DFT results

When K6B2AsP3 (P1) is calculated with r2SCAN meta-GGA, the cell parameter a is 6.472 angstrom, the unit-cell edge length b is 6.490 angstrom, the unit-cell edge length c is 9.063 angstrom, the density ρ is 1.989 g cm⁻³ and the average nearest-neighbor distance ⟨d_NN⟩ is 2.462 angstrom.
We ran rVV10 on stibnite (diantimony trisulfide) (Pnma) and found that its cell parameter a is 11.52 angstrom, its unit-cell edge length b is 3.925 angstrom, its unit-cell edge length c is 11.27 angstrom, its density ρ is 4.428 g cm⁻³ and its average nearest-neighbor distance ⟨d_NN⟩ is 2.564 angstrom. When it is measured, a = 11.311, b = 3.836, c = 11.229 Å (diffraction, on the paper's own axes) and the density is 4.64 g/cm³ (orthorhombic).
We ran r2SCAN meta-GGA on BaCu2GeS3Se (P1) (-2% biaxial strain in the (100) plane) and found that its cell parameter a is 6.173 angstrom, its unit-cell edge length b is 6.139 angstrom, its unit-cell edge length c is 6.163 angstrom, its density ρ is 4.726 g cm⁻³, its average nearest-neighbor distance ⟨d_NN⟩ is 2.367 angstrom and its shortest S–neighbor distance in the first coordination shell is 2.215 angstrom.
When AlB5N6 (P3m1) (+0.75% biaxial strain in the (0001) plane) is calculated with r2SCAN meta-GGA, the cell parameter a is 2.665 angstrom, the unit-cell edge length c is 13.13 angstrom, the density ρ is 3.396 g cm⁻³, the average nearest-neighbor distance ⟨d_NN⟩ is 1.576 angstrom, the shortest N–neighbor distance in the first coordination shell is 1.529 angstrom and the longest center-to-vertex distance in the N coordination polyhedron is 1.629 angstrom.
We ran DFT (PBEsol) on stannous sulfide (SnS) (Pnma) (uniaxial [001] strain of -1.2%) and found that its cell parameter a is 11.16 angstrom, its unit-cell edge length b is 4.003 angstrom, its unit-cell edge length c is 4.171 angstrom, its density ρ is 5.374 g cm⁻³, its average nearest-neighbor distance ⟨d_NN⟩ is 2.621 angstrom and its shortest S–neighbor distance in the first coordination shell is 2.621 angstrom. Experiment gives SnS (Pnma) a = 11.19, b = 3.98, c = 4.33 Å (295 K, synchrotron powder XRD, on the paper's own axes). Experiment gives unstrained SnS (Pnma) a density of 5.08 g/cm³ (288 to 298 K).
When CuZr2 (C2/m) is calculated with r2SCAN meta-GGA, the cell parameter a is 10.63 angstrom, the unit-cell edge length b is 3.264 angstrom, the unit-cell edge length c is 8.143 angstrom, the density ρ is 6.989 g cm⁻³, the average nearest-neighbor distance ⟨d_NN⟩ is 2.651 angstrom and the lattice angle β of the conventional cell is 124.1 degrees.
We ran r²SCAN+rVV10 on Hf2Pt2Se7Te (P3m1) (at 2 GPa) and found that its cell parameter a is 3.756 angstrom, its unit-cell edge length c is 22.36 angstrom, its density ρ is 8.675 g cm⁻³, its average nearest-neighbor distance ⟨d_NN⟩ is 2.602 angstrom, its shortest Se–neighbor distance in the first coordination shell is 2.510 angstrom and its longest center-to-vertex distance in the Se coordination polyhedron is 2.669 angstrom.
When carborundum (SiC) (Imm2) (under biaxial strain of +0.75% in the (010) plane) is calculated with DFT (PBEsol), the cell parameter a is 3.108 angstrom, the unit-cell edge length b is 9.322 angstrom, the unit-cell edge length c is 4.535 angstrom, the density ρ is 3.041 g cm⁻³, the average nearest-neighbor distance ⟨d_NN⟩ is 1.757 angstrom and the shortest Si–neighbor distance in the first coordination shell is 1.912 angstrom. When unstrained SiC (hexagonal, P63mc) is measured, the density is 3.21 g/cm³ (293 K).
We ran HSE06 hybrid DFT on ordered Rb0.5Cs0.25K0.25AgS (C2/m) (under biaxial strain of +2% in the (100) plane) and found that its cell parameter a is 21.05 angstrom, its unit-cell edge length b is 4.481 angstrom, its unit-cell edge length c is 7.794 angstrom, its density ρ is 4.383 g cm⁻³, its average nearest-neighbor distance ⟨d_NN⟩ is 2.895 angstrom and its shortest S–neighbor distance in the first coordination shell is 2.566 angstrom.
We ran HSE06+D3 on lithium iodide (LiI) (P-3m1) (uniaxial [1-100] strain of -0.5%) and found that its cell parameter a is 4.595 angstrom, its unit-cell edge length c is 7.072 angstrom, its density ρ is 3.424 g cm⁻³, its average nearest-neighbor distance ⟨d_NN⟩ is 2.732 angstrom, its shortest I–neighbor distance in the first coordination shell is 2.732 angstrom and its longest center-to-vertex distance in the I coordination polyhedron is 2.815 angstrom. Measurements on unstrained LiI (Fm-3m) find a density of 4.06 g/cm³ (activated scintillator).
We ran HSE06 hybrid DFT on Cu2CdSiS2Te2 (Fmm2) and found that its cell parameter a is 8.179 angstrom, its unit-cell edge length b is 8.335 angstrom, its unit-cell edge length c is 11.10 angstrom, its density ρ is 5.153 g cm⁻³, its average nearest-neighbor distance ⟨d_NN⟩ is 2.361 angstrom and its mean interatomic distance between copper and its 4 nearest neighbouring atoms is 2.479 angstrom.
When tetragonal hafnium(IV) oxide is calculated with r2SCAN meta-GGA, the cell parameter a is 3.577 angstrom, the unit-cell edge length c is 5.203 angstrom, the density ρ is 10.50 g cm⁻³, the average nearest-neighbor distance ⟨d_NN⟩ is 2.059 angstrom and the mean interatomic distance between hafnium and its 4 nearest neighbouring atoms is 2.059 angstrom. In experiments on HfO2 (tetragonal, P42/nmc), the density is 10.01 g/cm³ (theoretical density).
When Gd2Si2O7 (C2/m) (at 10 GPa) is calculated with DFT (PBEsol), the cell parameter a is 6.904 angstrom, the unit-cell edge length b is 8.603 angstrom, the unit-cell edge length c is 4.644 angstrom, the density ρ is 5.898 g cm⁻³, the average nearest-neighbor distance ⟨d_NN⟩ is 1.726 angstrom and the shortest O–neighbor distance in the first coordination shell is 1.605 angstrom. In the lab, Gd2Si2O7 (orthorhombic, type E, Pna21) at ambient pressure shows a density of 5.47 g/cm³.
We ran r²SCAN+D3(BJ) on Ta2Se (P4/nmm) (+1% biaxial strain in the (001) plane) and found that its cell parameter a is 3.397 angstrom, its unit-cell edge length c is 9.834 angstrom, its density ρ is 12.90 g cm⁻³, its average nearest-neighbor distance ⟨d_NN⟩ is 2.722 angstrom, its shortest Se–neighbor distance in the first coordination shell is 2.679 angstrom and its longest center-to-vertex distance in the Se coordination polyhedron is 2.807 angstrom. In experiments on unstrained Ta2Se (P4/nmm), a = 3.375, c = 9.832 Å (diffraction).
When MgCuP (P63mc) is calculated with r2SCAN meta-GGA, the cell parameter a is 3.953 angstrom, the unit-cell edge length c is 6.565 angstrom, the density ρ is 4.442 g cm⁻³ and the average nearest-neighbor distance ⟨d_NN⟩ is 2.460 angstrom.
When ordered Ga0.25Al0.75P0.75Sb0.25 (Amm2) is calculated with r2SCAN meta-GGA, the cell parameter a is 3.989 angstrom, the unit-cell edge length b is 7.991 angstrom, the unit-cell edge length c is 11.28 angstrom, the density ρ is 3.374 g cm⁻³ and the average nearest-neighbor distance ⟨d_NN⟩ is 2.406 angstrom.
When TiNbMoZn (P4mm) is calculated with r2SCAN meta-GGA, the cell parameter a is 3.260 angstrom, the unit-cell edge length c is 6.025 angstrom, the density ρ is 7.837 g cm⁻³, the average nearest-neighbor distance ⟨d_NN⟩ is 2.733 angstrom, the shortest Mo–neighbor distance in the first coordination shell is 2.726 angstrom and the longest center-to-vertex distance in the Mo coordination polyhedron is 3.260 angstrom.
We ran r2SCAN meta-GGA on ordered Sr0.5Ca0.5AgP (P-3m1) and found that its cell parameter a is 4.364 angstrom, its unit-cell edge length c is 8.026 angstrom, its density ρ is 5.085 g cm⁻³ and its average nearest-neighbor distance ⟨d_NN⟩ is 2.748 angstrom.
When SrTiSb (I4/mmm) (under biaxial strain of +1% in the (110) plane) is calculated with r2SCAN meta-GGA, the cell parameter a is 4.398 angstrom, the unit-cell edge length c is 17.46 angstrom, the density ρ is 5.061 g cm⁻³, the average nearest-neighbor distance ⟨d_NN⟩ is 3.029 angstrom, the shortest Sb–neighbor distance in the first coordination shell is 2.918 angstrom and the longest center-to-vertex distance in the Sb coordination polyhedron is 3.290 angstrom.
We ran r2SCAN meta-GGA on MgNiP (P63/mmc) and found that its cell parameter a is 3.728 angstrom, its unit-cell edge length c is 7.352 angstrom, its density ρ is 4.277 g cm⁻³ and its average nearest-neighbor distance ⟨d_NN⟩ is 2.378 angstrom.
When La2Pt2Zn (Immm) is calculated with DFT (PBEsol), the cell parameter a is 4.506 angstrom, the unit-cell edge length b is 5.696 angstrom, the unit-cell edge length c is 8.582 angstrom, the density ρ is 11.06 g cm⁻³ and the average nearest-neighbor distance ⟨d_NN⟩ is 2.803 angstrom.
We ran r2SCAN meta-GGA on ordered K0.25Na0.25Li0.5BeP (C2/m) and found that its cell parameter a is 18.11 angstrom, its unit-cell edge length b is 3.667 angstrom, its unit-cell edge length c is 6.361 angstrom, its density ρ is 1.979 g cm⁻³, its average nearest-neighbor distance ⟨d_NN⟩ is 2.396 angstrom and its lattice angle β of the conventional cell is 110.5 degrees.
When Hf2CrN3 (Immm) (under biaxial strain of +1.5% in the (001) plane) is calculated with r2SCAN meta-GGA, the cell parameter a is 3.172 angstrom, the unit-cell edge length b is 4.547 angstrom, the unit-cell edge length c is 9.268 angstrom, the density ρ is 11.20 g cm⁻³, the average nearest-neighbor distance ⟨d_NN⟩ is 2.183 angstrom and the shortest Cr–neighbor distance in the first coordination shell is 2.183 angstrom.
When La2O (Cmc21) is calculated with r2SCAN meta-GGA, the cell parameter a is 3.790 angstrom, the unit-cell edge length b is 6.571 angstrom, the unit-cell edge length c is 12.53 angstrom, the density ρ is 6.254 g cm⁻³, the average nearest-neighbor distance ⟨d_NN⟩ is 2.572 angstrom and the mean interatomic distance between oxygen and its 6 nearest neighbouring atoms is 2.574 angstrom.
When ordered Si0.5Ge0.5 (P3m1) (under biaxial strain of +4.5% in the (0001) plane) is calculated with r2SCAN meta-GGA, the cell parameter a is 4.090 angstrom, the unit-cell edge length c is 15.86 angstrom, the density ρ is 3.639 g cm⁻³, the average nearest-neighbor distance ⟨d_NN⟩ is 2.416 angstrom, the shortest Si–neighbor distance in the first coordination shell is 2.406 angstrom and the longest center-to-vertex distance in the Si coordination polyhedron is 2.482 angstrom.
When AlBN2 (R3m) (external pressure of 5 GPa) is calculated with r2SCAN meta-GGA, the cell parameter a is 2.829 angstrom, the unit-cell edge length c is 27.76 angstrom, the density ρ is 3.409 g cm⁻³, the average nearest-neighbor distance ⟨d_NN⟩ is 1.645 angstrom, the shortest N–neighbor distance in the first coordination shell is 1.514 angstrom and the longest center-to-vertex distance in the N coordination polyhedron is 1.864 angstrom.
When Mg3SnS2Te2 (P3m1) (at 6 GPa) is calculated with r2SCAN meta-GGA, the cell parameter a is 4.056 angstrom, the unit-cell edge length c is 14.83 angstrom, the density ρ is 4.015 g cm⁻³, the average nearest-neighbor distance ⟨d_NN⟩ is 2.540 angstrom and the average nearest-neighbor distance at the 4-coordinate Mg site is 2.514 angstrom.
When ordered Sn0.6Si0.4 (Imm2) (uniaxial [010] strain of -0.5%) is calculated with r2SCAN meta-GGA, the cell parameter a is 4.303 angstrom, the unit-cell edge length b is 4.306 angstrom, the unit-cell edge length c is 30.83 angstrom, the density ρ is 4.795 g cm⁻³, the average nearest-neighbor distance ⟨d_NN⟩ is 2.602 angstrom and the shortest Si–neighbor distance in the first coordination shell is 2.477 angstrom.
When MgLa2TlN (P4/mmm) is calculated with r2SCAN meta-GGA, the cell parameter a is 5.162 angstrom, the unit-cell edge length c is 4.501 angstrom, the density ρ is 7.205 g cm⁻³, the average nearest-neighbor distance ⟨d_NN⟩ is 2.618 angstrom and the mean interatomic distance between thallium and its 12 nearest neighbouring atoms is 3.500 angstrom.
We ran HSE06+D3 on SeP2O6F2 (P-3) and found that its cell parameter a is 4.944 angstrom, its density ρ is 3.155 g cm⁻³, its average nearest-neighbor distance ⟨d_NN⟩ is 1.562 angstrom and its mean interatomic distance between phosphorus and its 4 nearest neighbouring atoms is 1.520 angstrom.
When germanium disulphide (GeS2) (I-42d) (external pressure of 6 GPa) is calculated with r2SCAN meta-GGA, the cell parameter a is 5.052 angstrom, the unit-cell edge length c is 9.478 angstrom, the density ρ is 3.755 g cm⁻³, the average nearest-neighbor distance ⟨d_NN⟩ is 2.202 angstrom, the shortest Ge–neighbor distance in the first coordination shell is 2.202 angstrom and the longest center-to-vertex distance in the Ge coordination polyhedron is 2.202 angstrom. In the lab, GeS2 (II, I-42d) at ambient pressure shows a = 5.48, c = 9.14 Å. In the lab, GeS2 (orthorhombic, Fdd2) at ambient pressure shows a density of 3.01 g/cm³ (298 K).
When ordered In0.4Al0.6P0.2As0.8 (I-4m2) is calculated with r2SCAN meta-GGA, the cell parameter a is 4.101 angstrom, the unit-cell edge length c is 29.04 angstrom, the density ρ is 4.360 g cm⁻³, the average nearest-neighbor distance ⟨d_NN⟩ is 2.481 angstrom, the shortest In–neighbor distance in the first coordination shell is 2.611 angstrom and the longest center-to-vertex distance in the In coordination polyhedron is 2.613 angstrom.